* Mg₂AlNO₂ (space group Cmc2₁): r2SCAN+D3(BJ) wavenumber of the lowest-lying optical phonon at the Brillouin zone centre (negative if imaginary) 185.2 cm^-1, average high-frequency dielectric constant 3.284, zero-frequency electronic refractive index (directional average) 1.812
* wurtzite gallium nitride (space group P6₃mc), +3% isotropic strain within the (101̄0) plane: PET-MAD-S 1.6 (machine-learned potential) wavenumber of the lowest-lying optical phonon at the Brillouin zone centre (negative if imaginary) 140.5 cm^-1
* Rb₂TaSI₅ (space group I4mm), with the lattice vectors of Rb₂TaSBr₅: HSE06 hybrid DFT wavenumber of the lowest-lying optical phonon at the Brillouin zone centre (negative if imaginary) -29.07 cm^-1
* platinum indium gallium germanide Pt₄InGa₃Ge₄ (space group P4̄3m): MACE-MPA-0 (machine-learned potential) wavenumber of the lowest-lying optical phonon at the Brillouin zone centre (negative if imaginary) 61.58 cm^-1
* 2H-vanadium ditelluride: DFT-LDA wavenumber of the lowest-lying optical phonon at the Brillouin zone centre (negative if imaginary) 23.70 cm^-1
* Mg2LiAlSe4 (space group Cm): DFT (PBEsol) wavenumber of the lowest-lying optical phonon at the Brillouin zone centre (negative if imaginary) 45.96 cm^-1, average high-frequency dielectric constant 4.982, zero-frequency electronic refractive index (directional average) 2.232
* stannite Cu₂HgGeS₄, -1.5% uniaxial deformation along [110]: MACE-MPA-0 (machine-learned potential) wavenumber of the lowest-lying optical phonon at the Brillouin zone centre (negative if imaginary) 40.77 cm^-1
* RuPt3Ni2 (space group P3m1): r2SCAN meta-GGA wavenumber of the lowest-lying optical phonon at the Brillouin zone centre (negative if imaginary) 35.51 cm^-1
* beryllium cadmium zinc telluride Be₂CdZnTe₄ (space group I4̄): PET-OMAD-S (machine-learned potential) wavenumber of the lowest-lying optical phonon at the Brillouin zone centre (negative if imaginary) 56.34 cm^-1, lattice thermal conductivity at 300 K, averaged over x, y and z 9.322 W/(m K), basal-plane (⊥ c) lattice thermal conductivity at T = 300 K 9.936 W/(m K), lattice thermal conductivity in the c direction at 300 K 8.094 W/(m K), isotropic average of the lattice thermal conductivity tensor at 300 K in the absence of isotopic disorder 9.680 W/(m K)
* 1T-tin diselenide, +2% uniaxial deformation along [0001]: r2SCAN+D3(BJ) wavenumber of the lowest-lying optical phonon at the Brillouin zone centre (negative if imaginary) 120.2 cm^-1, lattice thermal conductivity at 300 K, averaged over x, y and z 6.936 W/(m K), basal-plane (⊥ c) lattice thermal conductivity at T = 300 K 9.844 W/(m K), lattice thermal conductivity in the c direction at 300 K 1.121 W/(m K), isotropic average of the lattice thermal conductivity tensor at 300 K in the absence of isotopic disorder 7.063 W/(m K) [experimental value: unstrained SnSe2 (P-3m1): thermal conductivity = 6.9 W/(m K) (single crystal, in the basal plane, 300 K, laser flash), thermal conductivity = 0.9 W/(m K) (single crystal, along c, 300 K, laser flash)]
* Ta-Sn-Pb compound Ta₉Sn₂Pb (space group C2/m), -3.6% isotropic strain within the (100) plane: HSE06 hybrid DFT wavenumber of the lowest-lying optical phonon at the Brillouin zone centre (negative if imaginary) 59.48 cm^-1
* B19 TiPt, +4.5% uniaxial deformation along [001]: DFT (PBEsol) wavenumber of the lowest-lying optical phonon at the Brillouin zone centre (negative if imaginary) 62.02 cm^-1
* sodium chloride NaCl₂ (space group C2/m): PET-OMAD-S (machine-learned potential) wavenumber of the lowest-lying optical phonon at the Brillouin zone centre (negative if imaginary) 51.84 cm^-1
* B₄N₂AsP (space group Pm), at 4.5 gigapascals: GFN1-xTB (tight binding) wavenumber of the lowest-lying optical phonon at the Brillouin zone centre (negative if imaginary) 171.4 cm^-1
* CaSbS₂Br (space group C2/m): rev-vdW-DF2 wavenumber of the lowest-lying optical phonon at the Brillouin zone centre (negative if imaginary) 34.31 cm^-1, lattice thermal conductivity at 300 K, averaged over x, y and z 1.555 W/(m K), isotropic average of the lattice thermal conductivity tensor at 300 K in the absence of isotopic disorder 1.561 W/(m K)
* strontium aluminum vanadium oxide Sr₂AlVO₆ (space group Fm3̄m): PET-MAD-S 1.6 (machine-learned potential) wavenumber of the lowest-lying optical phonon at the Brillouin zone centre (negative if imaginary) 145.7 cm^-1
* Ca2SF2 (space group P-3m1), +4.5% shear strain between [0001] and [1-100]: PET-OMat-S (machine-learned potential) wavenumber of the lowest-lying optical phonon at the Brillouin zone centre (negative if imaginary) 137.9 cm^-1
* Ce₄Mn₄SiGe₃ (space group I4mm), at 15 gigapascals: DFT (PBEsol) wavenumber of the lowest-lying optical phonon at the Brillouin zone centre (negative if imaginary) 58.12 cm^-1
* davemaoite (calcium metasilicate) (space group Pm3̄m), +4.5% (110) biaxial strain, out-of-plane dimension fixed: HSE06 hybrid DFT wavenumber of the lowest-lying optical phonon at the Brillouin zone centre (negative if imaginary) 123.8 cm^-1
* Ba-Ag-Ga compound BaAg₂Ga (space group R3̄m): DFT (PBEsol) wavenumber of the lowest-lying optical phonon at the Brillouin zone centre (negative if imaginary) 41.40 cm^-1
* Cd2SnO4 (space group Pbam), +2.4% biaxial strain in the (100) plane: MACE-MPA-0 (machine-learned potential) wavenumber of the lowest-lying optical phonon at the Brillouin zone centre (negative if imaginary) 58.64 cm^-1
* Ba₂Zn₄AlGaSn₂ (space group Amm2): PET-MAD-S 1.6 (machine-learned potential) wavenumber of the lowest-lying optical phonon at the Brillouin zone centre (negative if imaginary) 31.04 cm^-1
* hafnium ditelluride (space group P6₃mc), +2% isotropic strain within the (0001) plane: rVV10 wavenumber of the lowest-lying optical phonon at the Brillouin zone centre (negative if imaginary) 16.64 cm^-1
* chalcopyrite CuBS₂, +1% uniaxial deformation along [110]: r2SCAN meta-GGA wavenumber of the lowest-lying optical phonon at the Brillouin zone centre (negative if imaginary) 100.6 cm^-1, average high-frequency dielectric constant 7.761, zero-frequency electronic refractive index (directional average) 2.786